HfMoGe (Pnma), +3% biaxial strain parallel to (100) by HISS => mean density of states in a window of roughly ±0.4 eV centred on E_F 0.293 states/eV per atom, strain energy per atom 29.39 meV/atom, average in-plane stress (σ_xx + σ_yy)/2 (tensile > 0) 9.052 GPa
TaCu3 (P-6m2) by PBEsol => lowest zone-center optical phonon frequency (negative if imaginary) 73.18 cm-1, ρ_ph(300 K) in the ab plane 20.55 μΩ cm, phonon contribution to the c-axis resistivity at room temperature 26.80 μΩ cm, λ_ep 0.901, electron mean free path at room temperature 4.743 nm
Cs3ClBr2 (P-3m1) by PBEsol+SOC (remark: without LO-TO splitting) => top zone-centre optical mode 122 cm-1
Ti2Au2C (R-3m) by PBEsol => bulk modulus 169 GPa
Sn2GeSi2 (R-3m) by LDA => mean density of states in a window of roughly ±0.2 eV centred on E_F 0.138 states/eV per atom
Zr4N (Pm-3m) by PBEsol => mean density of states in a window of roughly ±0.2 eV centred on E_F 0.789 states/eV per atom, Voigt–Reuss–Hill shear modulus 76.31 GPa, Hill Young's modulus E_H 194.6 GPa, elastic constant C11 225.8 GPa, elastic constant C12 103.0 GPa, elastic constant C44 88.26 GPa
Ba3SrCa4Sn4 (Pm) by PET-MAD-S 1.6 (machine-learned potential) => E_f -0.83 eV atom⁻¹
TaAu2Ga (Cmmm) by PBEsol => cell volume per atom 16.8 Å^3/atom
MgSbS2Br (C2/m) by HSE06 => unit-cell edge length a 12.80 Å, cell parameter along the b axis 3.827 Å, c 9.769 Å, ρ_calc 4.029 g/cm3, average nearest-neighbor distance 2.536 Å, lattice angle β of the conventional cell 91.63 degrees
akimotoite (MgSiO3) by PBEsol => E_f -2.87 eV atom⁻¹; vs measured: formation enthalpy = -1486.6 kJ/mol (ilmenite, 298 K)
Mg2Zn2S2SeTe (Pm) by r2SCAN => ρ_calc 3.854 g/cm3, average nearest-neighbor distance 2.424 Å, unit-cell edge length a 6.603 Å, cell parameter along the b axis 4.126 Å, c 7.117 Å, lattice angle β of the conventional cell 90.28 degrees
CoP (Pnma) by r2SCAN => resistivity ρ at 300 K 30.4 μΩ cm
CuAl (Pm-3m), +2.4% biaxial strain parallel to (001) by PET-OMat-S (machine-learned potential) => cell volume per atom 13.2 Å^3/atom; vs measured: unstrained CuAl (C2/m): volume = 14.03 Å³/atom (diffraction)
Cd2SrAs2 (P-3m1) by PBEsol on HSE06 bands with spin–orbit coupling => direction-averaged μ_e at room temperature 1929 cm² V⁻¹ s⁻¹, ab-plane electron mobility μ_e at room temperature 2210 cm² V⁻¹ s⁻¹, mobility of electrons parallel to the c axis at room temperature 1366 cm² V⁻¹ s⁻¹, 300 K hole mobility μ_p, avg. over crystal directions 195.5 cm² V⁻¹ s⁻¹, hole mobility in the ab plane at room temperature 234.2 cm² V⁻¹ s⁻¹, μ_h (∥ c, 300 K) 118.2 cm² V⁻¹ s⁻¹
Se (C2/m), under 3 GPa pressure by PET-OMat-S+D3(BJ) (machine-learned potential) => cell volume per atom 23.5 Å^3/atom; vs measured: Se (P21/c) at ambient pressure: volume = 30.13 Å³/atom (diffraction)
KCdCl2Br (P4/mmm) by rSCAN => cell volume per atom 29.6 Å^3/atom
BiSb3Se6 (Pm) by LDA => E_f -0.29 eV atom⁻¹
Nb2CuCS2 (P3m1), -1% biaxial strain in the (11-20) plane by TM => calculated energy band gap 0.00 eV
Sr2CaAl3 (P4/mmm), lattice fixed to that of Sr2CaMg3 by OFR2 => mean density of states in a window of roughly ±0.2 eV centred on E_F 0.646 states/eV per atom
Cd3Zn3S2Te4 (Cm), +1% biaxial strain parallel to (001) by PET-OMAD-S (machine-learned potential) => strain energy per atom 1.570 meV/atom, average in-plane stress (σ_xx + σ_yy)/2 (tensile > 0) 0.872 GPa
stannite Cu2ZnSnS4 by r2SCAN => lowest zone-center optical phonon frequency (negative if imaginary) 75.22 cm-1
Sr4CoCuAg2N2 (I4/mmm) by r2SCAN (remark: doubtful: two programs disagree under PBEsol) => c 7.350 Å
HfZr4VN6 (P3m1) by r2SCAN (remark: not the ground state; doubtful) => mean density of states in a window of roughly ±0.4 eV centred on E_F 0.444 states/eV per atom
Sn4Ge3PbSi2 (R3m) by PBEsol => mean density of states in a window of roughly ±0.4 eV centred on E_F 0.148 states/eV per atom, Γ-point frequency of the computational cell's topmost phonon branch 329.7 cm-1, formation energy referenced to the R3m phases of Sn4Ge3Si3 and Sn4Ge3Pb3 34.76 meV/atom